Crystal, Symmetry, Case, Functional, Remark, Result, experimental value
β-cristobalite-like CO2, -, -, GGA-PBEsol, -, C33 307.1 GPa; C44 169.0 GPa; VRH Poisson's ratio 0.166; longitudinal wave speed c_L in a polycrystal 9.957 km/s; polycrystalline transverse sound velocity 6.303 km/s; Debye temperature (elastic) 1049 K, "CO2 (Pa-3): Poisson's ratio = 0.26 (80 K), longitudinal speed of sound = 2.9 km/s (80 K, sound velocity measurement by Yamashita and Kato), transverse speed of sound = 1.65 km/s (80 K, sound velocity measurement by Yamashita and Kato), Debye temperature = 151.8 K (calorimetric, low-temperature limit)"
B2 TiRu, -, under 6 GPa, LDA (VWN), -, density of electronic states g(E) within roughly 0.2 eV on either side of the Fermi level 0.274 states/eV per atom; avg. Fermi velocity v_F 6.885 10⁵ m/s, -
intermetallic TiMoAl2, I4/mmm, -, GGA-PBEsol, -, "density of electronic states g(E) within roughly 0.2 eV on either side of the Fermi level 0.591 states/eV per atom; avg. Fermi velocity v_F 4.606 10⁵ m/s; direction-averaged Drude plasma frequency 5.010 eV; ħω_p,ab 4.441 eV; c-axis Drude plasma frequency 5.987 eV; directionally averaged resistivity–mean free path product 10.40 10⁻¹⁶ Ω m²", -
AlB2-type ScB2, P6/mmm, at 3 GPa, PET-MAD-S 1.6 (machine-learned potential), -, atomic volume 10 Å³/atom, ScB2 (P6/mmm) at ambient pressure: volume = 10.08 Å³/atom (diffraction)
tr3-CaSi2, -, -2.4% [1-100] uniaxial strain, DFT-LDA, -, density of electronic states g(E) within roughly 0.2 eV on either side of the Fermi level 0.241 states/eV per atom; avg. Fermi velocity v_F 4.171 10⁵ m/s, -
TiRuAl, I4mm, -, MACE-MPA-0 (machine-learned potential), -, frequency of the lowest Γ-point optical mode (negative values denote imaginary frequencies) 157.4 1/cm, -
half-Heusler ZrCoSb, F-43m, -, DFT-LDA, -, theoretical VBM–CBM gap 1.1 eV, -
fluorite-type AuGa2, -, +1.5% [001] uniaxial strain, GGA-PBEsol, -, "density of electronic states g(E) within roughly 0.2 eV on either side of the Fermi level 0.310 states/eV per atom; avg. Fermi velocity v_F 11.10 10⁵ m/s; direction-averaged Drude plasma frequency 7.639 eV; ħω_p,ab 7.556 eV; c-axis Drude plasma frequency 7.803 eV; directionally averaged resistivity–mean free path product 10.20 10⁻¹⁶ Ω m²", -
hafnium tantalum niobium carbide Hf2TaNbC4, P4/mmm, -, GGA-PBEsol, -, C33 664.0 GPa; C44 187.7 GPa; VRH Poisson's ratio 0.201; longitudinal wave speed c_L in a polycrystal 6.890 km/s; polycrystalline transverse sound velocity 4.214 km/s; Debye temperature (elastic) 613.0 K, -
nickel silicide Ni3Si, Pm-3m, -2.4% [110] uniaxial strain, GFN1-xTB (tight binding), -, atomic volume 13 Å³/atom, -
Nb3VN4, P-6m2, -, GGA-PBEsol, -, resistivity ρ at 300 K 21 uOhm cm, -
ordered RuGe0.5Si0.5, P4/mmm, -, GGA-PBE, -, ΔH_f -0.4 eV per atom, -
Nb2B, P-3m1, on the lattice of Nb2C, GGA-PBE, -, density of electronic states g(E) within roughly 0.2 eV on either side of the Fermi level 0.646 states/eV per atom; avg. Fermi velocity v_F 3.995 10⁵ m/s, -
ordered Ga0.5Al0.5P, P3m1, -, PET-OMAD-S+D3(BJ) (machine-learned potential), -, atomic volume 20 Å³/atom, -
3C-SiC, F-43m, +1.2% uniaxial strain along [110], EDIP (force field), -, atomic volume 10 Å³/atom, unstrained SiC (F-43m): volume = 10.35 Å³/atom (diffraction)
InGa2N3, P3m1, on the lattice of InAl2N3, GGA-PBEsol, -, theoretical VBM–CBM gap 0.6 eV, -
hcp Y, -, -, r2SCAN meta-GGA, -, "e-ph resistivity at room temperature (I ∥ ab) 89.83 uOhm cm; ρ_c (phonon-limited, 300 K) 36.64 uOhm cm; λ_ep 0.712; conduction-electron mean free path at room temperature 1.981 nm", "resistivity = 72.5 μΩ cm (single crystal, in the basal plane, 298 K), resistivity = 35 μΩ cm (hexagonal, along c), electron–phonon coupling constant = 0.3 (α)"
hexagonal NiSb, -, -1.5% [0001] uniaxial strain, SevenNet-l3i5 (machine-learned potential), without LO-TO splitting, highest Γ-point phonon frequency 249 1/cm, -
phi-AgIn2, I4/mcm, -, GGA-PBEsol, -, resistivity ρ at 300 K 10 uOhm cm, -
Tl2Bi2Te3Se, Cm, -, GGA-PBEsol, -, mass per unit volume 8.246 g/cc; avg. NN distance r_NN 3.089 angstrom; a 15.47 angstrom; b 4.435 angstrom; lattice parameter c 7.667 angstrom; angle β between the conventional lattice vectors a and c 99.39 degrees, -
ordered Ge0.25Si0.75, P3m1, -, PET-OMAD-S (machine-learned potential), -, bulk modulus 82 GPa, -
2H graphite (C), -, -1.5% [11-20] uniaxial strain, rev-vdW-DF2, -, E_strain 6.450 meV atom⁻¹; σ_uniaxial (tensile > 0) -15.69 GPa, -
B3N2As, I-4m2, -3% [100] uniaxial strain, GGA-PBEsol, -, E_strain 13.09 meV atom⁻¹; σ_uniaxial (tensile > 0) -17.23 GPa, -
titanium tantalum nitride TiTaN, P3m1, -, GGA-PBEsol, -, "C13 136.8 GPa; C33 461.3 GPa; C44 118.8 GPa; direction-averaged Drude plasma frequency 3.161 eV; ħω_p,ab 2.930 eV; c-axis Drude plasma frequency 3.579 eV", -
rhombohedral Al4C3, -, under 4 GPa, r2SCAN meta-GGA, -, atomic volume 11 Å³/atom, Al4C3 (R-3m) at ambient pressure: volume = 11.42 Å³/atom (diffraction)
B1 SrS, -, under 2 GPa, r2SCAN meta-GGA, -, "theoretical direct gap E_g,dir 3.356 eV", "SrS (NaCl structure, Fm-3m) at ambient pressure: smallest direct gap = 4.83 eV (2 K, at X)"
wurtzite BP, -, +3% [0001] uniaxial strain, GGA-PBEsol, -, Hill shear modulus 158.1 GPa; polycrystalline Young's modulus (Hill) 352.2 GPa; C11 400.9 GPa; C12 56.95 GPa; C13 14.76 GPa, "unstrained BP (F-43m): shear modulus = 136 GPa, Young's modulus = 362 GPa (polycrystal, nanoindentation)"
NaTl-type LiCd, Fd-3m, -, r2SCAN meta-GGA, -, atomic volume 19 Å³/atom, -
LiBO2, I-42d, "(001) biaxial strain, ε = +1.5%", GGA-PBEsol, -, C33 212.4 GPa; C44 159.1 GPa; E_strain 2.146 meV atom⁻¹; average in-plane stress (tensile positive) 3.283 GPa; VRH Poisson's ratio 0.206; longitudinal wave speed c_L in a polycrystal 10.33 km/s, -
Cu2SiO3, Cmc21, -, GGA-PBEsol, -, "theoretical direct gap E_g,dir 1.500 eV", -
CaMg2Sb2, P-3m1, -, DFT-LDA, -, "theoretical direct gap E_g,dir 1.345 eV", -
wurtzite AlN, -, under 20 GPa, GW (G0W0@PBE), -, "theoretical direct gap E_g,dir 6.625 eV", "AlN (adamantine, P63mc) at ambient pressure: band gap = 6.2 eV (300 K)"